First-principles data

## rhombohedral Ga₄Al₃Sb₄As₃ (R3m)
HSE06 hybrid DFT results
calculated smallest direct gap: 0.389 eV

## monoclinic Zr₆CN₅ (C2/m), -1% uniaxial strain along [010]
SevenNet-0 (machine-learned potential) results
energy relative to the unstrained cell: 1.001 meV/atom
uniaxial stress, positive in tension: -2.591 GPa

## Rh3Zn2As (P-3m1), on the lattice of Rh3Zn2Sb
rSCAN results
density of states within about 0.2 eV of the Fermi level: 0.395 states/eV per atom

## tetragonal Fe₂Pd₃Au intermetallic (P4/mmm), no spin
r2SCAN meta-GGA results
calculated band gap: 0.00 eV

## orthorhombic CH₄N₂O (P2₁2₁2), at 0.5 GPa
r2SCAN+D3(BJ) results
lattice constant b: 7.260 Å
lattice constant c: 4.676 Å
density: 1.604 g/cm³
mean distance to the nearest neighbour: 1.072 Å

## orthorhombic TaTiMn₄B₂ (tantalum titanium manganese boride) (Amm2), +0.8% uniaxial strain along [100]
SOGGA results
net magnetic moment: 0.14 μB/atom

## orthorhombic AgCNS (Pnnm), +2% biaxial strain in the (001) plane
PBEsol+D3 results
calculated smallest direct gap: 2.444 eV

## tetragonal FeAlSn intermetallic (I4mm)
HSE06 hybrid DFT results
density of states within about 0.2 eV of the Fermi level: 0.208 states/eV per atom
spin polarisation near the Fermi level: -0.90 %
largest spin moment on one atom: 1.841 μB

## monoclinic La₂Cu₂CSi₂ (C2/m)
DFT (PBEsol) results
density of states within about 0.2 eV of the Fermi level: 0.556 states/eV per atom

## Ti (R-3m)
AM05 results
density of states within about 0.2 eV of the Fermi level: 1.268 states/eV per atom
mean Fermi velocity: 2.686 10⁵ m/s

## rhombohedral Pd₃Pt₂Ni₃ intermetallic (R3m), at 4 GPa
EAM (force field) results
volume: 13.1 Å³/atom

## monoclinic RbVCl₆ (rubidium vanadium chloride) (C2/m)
vdW-DF-C09 results
formation energy: -1.55 eV/atom

## monoclinic dicesium uranyl tetrachloride (Cs₂UO₂Cl₄) (C2/m), +1.5% biaxial strain in the (001) plane
LDA+U results
volume: 26.8 Å³/atom
experiment: unstrained Cs2UO2Cl4 (C2/m): volume 29.24 Å³/atom (diffraction)

## MgLa2Zn3Al4 (P-4m2)
HSE06 hybrid DFT results
volume: 21.0 Å³/atom

## monoclinic Mg₄ZnCdO₆ (magnesium zinc cadmium oxide) (C2), +2% uniaxial strain along [010], other dimensions held
HSE06 hybrid DFT results
calculated smallest direct gap: 3.905 eV
hole mass (harmonic mean over directions): 0.900 m_e
energy relative to the unstrained cell: 3.525 meV/atom
uniaxial stress, positive in tension: 5.809 GPa

## hexagonal ZrMoS₂Te₂ (P-6m2), on the lattice of TiMoS2Te2
optPBE-vdW results
calculated band gap: 0.00 eV

## tetragonal Ag₃CuS₂ (silver copper sulfide) (I4₁/a)
r2SCAN meta-GGA results
lattice constant a: 9.201 Å
lattice constant c: 10.90 Å
density: 6.497 g/cm³
mean distance to the nearest neighbour: 2.334 Å
shortest distance from Ag to its first shell of neighbours: 2.432 Å
longest distance from Ag to its first shell of neighbours: 2.842 Å
experiment: Ag3CuS2 (jalpaite, I41/amd): density 6.82 g/cm³ (measured density)

## Au2SnS2Se (Cmc21)
r2SCAN meta-GGA results
volume: 27.3 Å³/atom

## cubic Cu₃IrIn₈ intermetallic (Pm-3m), at 4.5 GPa
HSE06 hybrid DFT results
calculated band gap: 0.00 eV

## hexagonal Ca₃Hg₃As₂Sb (P-62m)
HSE06 hybrid DFT results
calculated band gap: 0.00 eV

## tetragonal SrCaZn₂Cl₈ (strontium calcium zinc chloride) (I-4)
PET-OMat-S (machine-learned potential) results
formation energy: -1.96 eV/atom

## rhombohedral Pb₆Ge₃Si₅ (R3m)
DFT (PBEsol) results
formation energy: 0.36 eV/atom

## tetragonal barium chromate (BaCrO₄) (I4₁/a), -1.5% uniaxial strain along [100]
TM results
remark: doubtful
hole mass (harmonic mean over directions): 2.485 m_e

## trigonal LaIrSbO₆ (P312), -4.5% biaxial strain in the (0001) plane, other dimensions held
vdW-DF2 results
net magnetic moment: 0.11 μB/atom